Simulation summary

orthorhombic Ti2ZrBa3O9 in Cmmm, [100] axis strained uniaxially by -1.5%
functional: MACE-MPA-0+D3(BJ) (machine-learned potential)
strain energy per atom: 2.541 meV per atom
applied uniaxial stress (σ > 0 for tension): -4.033 GPa

HfZr3O8 in Pmm2, -0.8% biaxial strain in the (100) plane
functional: PET-MAD-S 1.6+D3(BJ) (machine-learned potential)
remark: without LO-TO splitting
highest phonon wavenumber at q = 0 (without LO–TO splitting): 707 cm-1

rhombohedral Ga4InP3As2 in R3m
functional: GGA-PBEsol
V/N: 22.1 Å^3/atom

tetragonal GaIn2As3 in I-4m2
functional: PET-OMat-S (machine-learned potential)
modulus of rigidity (Hill average): 27.54 GPa
Young's modulus (Voigt–Reuss–Hill average): 70.14 GPa
c11: 93.78 GPa
c12: 22.24 GPa
c13: 39.00 GPa
c33: 75.87 GPa

Ga3AlP4 in P3m1, -1% uniaxial strain along [0001]
functional: GGA-PBEsol
mean ε_trans: 0.185 %

rhombohedral GaInS2 in R3m
functional: optB88-vdW
directional harmonic mean hole mass ⟨1/m_h*⟩⁻¹: 0.247 m_e
modulus of rigidity (Hill average): 17.48 GPa
Young's modulus (Voigt–Reuss–Hill average): 44.00 GPa
c11: 80.75 GPa
c12: 23.49 GPa

BAs in F-43m, on the lattice of BP
functional: WC
directional harmonic mean hole mass ⟨1/m_h*⟩⁻¹: 0.231 m_e

trigonal B6NP2As3 in P3m1
functional: r2SCAN meta-GGA
density ρ: 4.294 g/cm3
nearest-neighbor distance averaged over all atoms: 1.912 Å
lattice parameter along the a axis: 3.208 Å
cell length c: 15.86 Å
mean first-shell distance at the B site: 1.965 Å

BiRuAl2O6 in R3, on the lattice of BiRuFe2O6
functional: GGA-PBEsol
electronic density of states near the Fermi level (within about 0.2 eV): 0.454 states/eV per atom
spin polarization near the Fermi level: -96.35 %
maximum local spin moment: 0.763 μB

Mg2AsCl in R3m
functional: HSE06 hybrid DFT
calculated min. direct gap: 0.640 eV

trigonal Cd2SeTe in P3m1
functional: GGA-PBEsol
calculated min. direct gap: 0.151 eV

Sb2Cl3Br3 in Pm
functional: r2SCAN meta-GGA
remark: doubtful
electron effective mass m*: 1.67 m_e

weberite-type TaY3O7 in C2221, [010] axis strained uniaxially by -2%
functional: GGA-PBEsol
directional harmonic mean hole mass ⟨1/m_h*⟩⁻¹: 1.918 m_e
strain energy per atom: 4.095 meV per atom
applied uniaxial stress (σ > 0 for tension): -4.791 GPa

monoclinic GeSSe in C2/m
functional: PBE+D3(BJ)
Ge-site bond length averaged over the 6 nearest neighbours: 2.493 Å

monoclinic Al3GaP2As2 in Pm
functional: HSE06@PBE
calculated min. direct gap: 2.048 eV

SnTaS2Se2, 2D sheet, under an in-plane biaxial strain of -0.8%
functional: DFT-LDA
calculated band gap: 0.00 eV

hexagonal HfSiC2 in P63mc, 5 GPa
functional: GLLB-SC
calculated min. direct gap: 2.082 eV

orthorhombic AgInO in Cmme
functional: GGA-PBE
remark: doubtful: it includes the strain energy of another functional's geometry
ΔE_f: -0.29 eV per atom

rhombohedral AlScN2 in R-3m, +1% biaxial strain parallel to (11-20)
functional: TPSS
directional harmonic mean hole mass ⟨1/m_h*⟩⁻¹: 0.467 m_e

trigonal Sc2Ge2Te5 in P-3m1, +1.6% biaxial strain parallel to (10-10)
functional: rev-vdW-DF2
cell length c: 17.33 Å
density ρ: 5.513 g/cm3
nearest-neighbor distance averaged over all atoms: 2.920 Å
d_min(Ge–first shell): 2.969 Å
longest Ge–neighbour distance in the first coordination sphere: 3.011 Å
out-of-plane strain normal to (10-10): -0.772 %

hcp zirconium
functional: PET-MAD-S 1.6 (machine-learned potential)
V/N: 23.6 Å^3/atom
experimental value: volume = 23.28 Å³/atom (diffraction)

orthorhombic SbFeO2S in Pmm2
functional: rev-vdW-DF2
ΔE_f: -0.71 eV per atom

tetragonal AlRuBi2O6 in P4/mmm
functional: GGA-PBEsol
spin polarization near the Fermi level: -4.20 %
maximum local spin moment: 0.543 μB

CuAu-ordered AlGaN2 in P-4m2
functional: PBE+D3(BJ)
calculated min. direct gap: 2.794 eV

InGa2AlO6 in Cm, +1.6% biaxial strain in the (001) plane, other dimensions held
functional: SevenNet-l3i5 (machine-learned potential)
strain energy per atom: 5.547 meV per atom
average in-plane normal stress (+ tensile, − compressive): 4.676 GPa

tetragonal InGaCu2Se4 in I-4, +2.4% equibiaxial strain in (001), other strain components zero
functional: PET-OMat-S (machine-learned potential)
strain energy per atom: 9.839 meV per atom
average in-plane normal stress (+ tensile, − compressive): 2.607 GPa

SrHfBi2Sb4 in P4/mmm, at 4 GPa
functional: GGA-PBEsol
remark: doubtful: the k-mesh, or the interpolation on it, may be too coarse
density of states at the Fermi level: 0.744 states/eV per atom

monoclinic SiGe in C2/m, +1.5% equibiaxial strain in (100), other strain components zero
functional: PBE0@PBE
calculated band gap: 1.54 eV
experimental value: Si0.5Ge0.5 (alloy, amorphous): optical gap = 1.45 eV (film, hydrogenated a-Si,Ge:H, about 50 at.% Ge, glow discharge, Tauc plot)

corundum-type dititanium trioxide in R-3c
functional: GGA-PBE
V/N: 10.5 Å^3/atom
experimental value: volume = 10.53 Å³/atom (diffraction)

trigonal MoWS4 in P-3m1
functional: r²SCAN+D3(BJ)+SOC
V/N: 17.9 Å^3/atom

monoclinic WHfO4 in Pc, shear strain of +4.5% between the [001] and [010] directions
functional: PET-OMAD-S (machine-learned potential)
strain energy per atom: 5.331 meV per atom
shear component of the stress tensor: 4.256 GPa

1T-hafnium(IV) selenide, +1.5% equibiaxial strain in (0001), other strain components zero
functional: r²SCAN+rVV10
calculated min. direct gap: 1.721 eV
experimental value: unstrained HfSe2 (1T, P-3m1): smallest direct gap = 2.02 eV (reflectivity)